Simulation summary

- CaF2-type PtIn2: WC V/N 21 Å³ per atom; vs measured: volume = 21.37 Å³/atom (diffraction)
- Re2Cr (space group P-3m1, #164), biaxial ε_∥ = +2.4%, (10-10) plane: DFT (PBE) V/N 14 Å³ per atom
- zinc-blende titanium monocarbide: DFT (PBE) V/N 13 Å³ per atom; vs measured: TiC (Fm-3m): volume = 10.13 Å³/atom (diffraction)
- Al3P2As (space group C2221, #20): GFN1-xTB (tight binding) V/N 21 Å³ per atom